GaBNAs (space group Pmc2₁), lattice parameters set to GaBNP values
functional: HSE
calculated minimum direct band gap: 0.899 eV

Mg₂ZnSSe₂ (space group P3m1)
functional: M06-SX
calculated minimum direct band gap: 3.229 eV

MgLu2SnO6 (space group R-3), on the lattice of MgLa2SnO6
functional: OFR2
calculated minimum direct band gap: 3.539 eV

K₂CaIBr₃ (space group Cm), ε_[010] = +2%, uniaxial
functional: HSE
calculated minimum direct band gap: 4.704 eV

NaSbSe₂ (space group R3̄m)
functional: HSE
calculated minimum direct band gap: 1.456 eV
measured: NaSbSe2 (Fm-3m): band gap 1.3 eV (298 K, approximate)

KCdP (space group P6̄m2)
functional: HSE
calculated minimum direct band gap: 1.007 eV

ordered Cd₀.₂Zn₀.₈Se₀.₄Te₀.₆ (space group R3m), ε_[11̄00] = +2%, uniaxial
functional: HISS+SOC
calculated minimum direct band gap: 1.165 eV
strain energy: 2.218 meV per atom
axial stress under uniaxial loading (tensile positive): 1.307 GPa

RbCN (space group Pmmn)
functional: HSE
calculated minimum direct band gap: 7.138 eV

Ba₂AgAs (space group R3̄m)
functional: DFT-LDA
calculated minimum direct band gap: 0.699 eV

ordered In₀.₅Ga₀.₅S₀.₅Se₀.₅ (space group P6₃mc), under +1.5% shear between [11̄00] and [0001]
functional: rVV10
calculated minimum direct band gap: 0.296 eV

K₂PdCl₄ (space group P4/mmm)
functional: HSE
calculated minimum direct band gap: 3.206 eV
measured: optical gap 1.83 eV (single crystal, 8 K, optical absorption)

ordered In₀.₅Al₀.₅S₀.₅Te₀.₅ (space group Pm), ε_biax = -1% in the (001) plane
functional: HLE17
calculated minimum direct band gap: 1.638 eV

LiAgPb2I6 (space group R3), at 4 GPa
functional: r2SCAN+SOC
calculated minimum direct band gap: 1.935 eV

MgAgAlTe₃ (space group Cm)
functional: HSE03
calculated minimum direct band gap: 1.468 eV
orientationally averaged effective hole mass (harmonic average): 0.639 m_0
modulus of rigidity (Hill average): 15.08 GPa
Hill-averaged Young's modulus: 40.31 GPa
νH: 0.336
longitudinal acoustic velocity (polycrystalline average): 3.608 km/s

Ga2TeSSe (space group Cc)
functional: HSE
calculated minimum direct band gap: 2.671 eV

MgZnO2 (space group R-3m), +1.8% shear strain between [0001] and [11-20]
functional: HSE
calculated minimum direct band gap: 4.792 eV
measured: MgZnO2 (alloy, P63mc): band gap 4.5 eV (film)

3R-MoSe₂, ε_biax = +2.4% in the (0001) plane
functional: SOGGA11
calculated minimum direct band gap: 1.251 eV
measured: unstrained MoSe2 (P63/mmc): smallest direct gap 1.55 eV (single crystal, 300 K, A exciton transition energy, exciton binding not added, piezoreflectance)

half-Heusler TaPtGa, under uniaxial strain of +2% in the [110] direction, other dimensions fixed
functional: rMGGAC
calculated minimum direct band gap: 1.245 eV

AgNO₃ (space group R3̄c)
functional: PBEsol+U
calculated minimum direct band gap: 1.705 eV

orthorhombic CaZrO₃
functional: evGW@r2SCAN
calculated minimum direct band gap: 6.454 eV

scheelite-type ZrGeO₄, ε_biax = +3% in the (001) plane
functional: DD-r2SCANH
calculated minimum direct band gap: 6.249 eV

Ba₂MgH₆ (space group P3̄m1)
functional: HSE
calculated minimum direct band gap: 3.978 eV

SrZrSO₆ (space group P312), under +2.4% shear between [112̄0] and [0001]
functional: HSE
calculated minimum direct band gap: 3.999 eV

Sr₂AuN (space group R3m)
functional: evGW0@r2SCAN
calculated minimum direct band gap: 1.081 eV

ordered In₀.₅Al₀.₅P₀.₅As₀.₅ (space group Cc)
functional: HSE
calculated minimum direct band gap: 2.067 eV

Mg₃Te₂S (space group Cc)
functional: HSE
calculated minimum direct band gap: 3.166 eV

Cu₂CdSnS₂Se₂ (space group C2), +1.5% (001) biaxial strain, out-of-plane dimension fixed
functional: HSE
calculated minimum direct band gap: 0.876 eV
strain energy: 4.315 meV per atom
mean biaxial stress (tension positive): 1.933 GPa

MgSc₂Se₄ (space group I4̄2m), lattice parameters set to MgAl₂Se₄ values
functional: DFT-LDA
calculated minimum direct band gap: 1.780 eV
measured: MgSc2Se4 (Fd-3m): optical gap 2.3 eV (a weak edge, below a stronger one near 2.8 eV, at 295 K, from a Tauc plot of absorption, on a powder)

ordered Cd₀.₃₇₅Mg₀.₆₂₅S₀.₇₅Se₀.₂₅ (space group P3m1)
functional: WC
calculated minimum direct band gap: 1.122 eV

PbLaAuSeTe2 (space group Cmcm)
functional: WC
calculated minimum direct band gap: 0.840 eV

CuPt-ordered In2PAs (space group R3m)
functional: HISS
calculated minimum direct band gap: 1.264 eV

MgScInS₄ (space group Imma)
functional: r²SCAN
calculated minimum direct band gap: 1.127 eV